r2SCAN meta-GGA predicts that HfSnO4 (I-4m2) has a calculated E_gap of 3.9 eV.

GGA-PBEsol predicts that VNbC2 (#187) (keeping the TaNbC2 lattice) has a room-temperature resistivity of 33 μΩ cm.

Experiment gives CaCu2Sn2 (C2/m) a = 10.943, b = 4.222, c = 4.834 Å (diffraction, on the paper's own axes). r2SCAN meta-GGA predicts that CaCu2Sn2 (C2/m) (-1.5% uniaxial strain along [001]) has a length of lattice vector a of 10.99 Å, a b lattice parameter of 4.238 Å, a unit-cell parameter c of 4.732 Å, a calculated density of 6.392 g/cm³, an average distance from each atom to its closest neighbor of 2.661 Å and a d_min(Ca–first shell) of 3.103 Å.

PET-MAD-S 1.6 (machine-learned potential) gives TiZr2Ag (#65) a frequency of the highest optical mode at Γ in the computed cell of 205.4 1/cm.

B1WC predicts that Al4As3Sb (P3m1) has a calculated E_gap of 1.4 eV.

DFT-LDA gives LaYCuZn (#216) (keeping the LaYAgZn lattice) a N(E) within ~0.2 eV of E_F of 1.006 states/eV per atom and a mean Fermi speed of 3.166 10⁵ m/s.

r2SCAN meta-GGA predicts that LiAg3I4 (#121) has a length of lattice vector a of 6.535 Å, a unit-cell parameter c of 13.06 Å, a calculated density of 4.992 g/cm³, an average distance from each atom to its closest neighbor of 2.800 Å and an average distance from Ag to its 4 nearest neighbors of 2.849 Å.

HSE06 hybrid DFT predicts that Sc2Au2CuAg (I4/mmm) has an atomic volume of 18 A^3/atom.

GGA-PBEsol gives Sc6O (#162) ([0001] axis strained uniaxially by -1.5%) a N(E) within ~0.2 eV of E_F of 1.434 states/eV per atom, a strain energy of 1.609 meV/atom and a σ (uniaxial, tension positive) of -1.797 GPa.

r2SCAN+SOC predicts that SrIr2In2 (#139) has a N(E) within ~0.2 eV of E_F of 0.432 states/eV per atom.

DFT-LDA predicts that Sc2ZrAg3 (#123) (keeping the Sc2ZrPd3 lattice) has a N(E) within ~0.2 eV of E_F of 0.910 states/eV per atom.

GGA-PBEsol gives AgMnO2 (P2/c) an E_f of -1.2 eV/atom.

HSE06 hybrid DFT gives Sr2IrO3 (#71) a calculated E_gap of 0.0 eV.

PET-OMAD-S (machine-learned potential) gives TlGa2AlAs4 (I-42m) an elastic stiffness coefficient c44 of 39.55 GPa, a VRH Poisson's ratio of 0.285, a longitudinal sound velocity v_l (polycrystalline) of 4.161 km s⁻¹, a S-wave velocity of the polycrystalline material of 2.283 km s⁻¹ and a Debye temperature from elastic constants of 261.0 K.

r2SCAN meta-GGA gives NbGa (Cmcm) a minimum optical phonon frequency ω_min at the Γ point (imaginary modes negative) of 97.04 1/cm.

GGA-PBEsol gives Y3Lu3Al2O2 (#69) a B_0 of 93 GPa.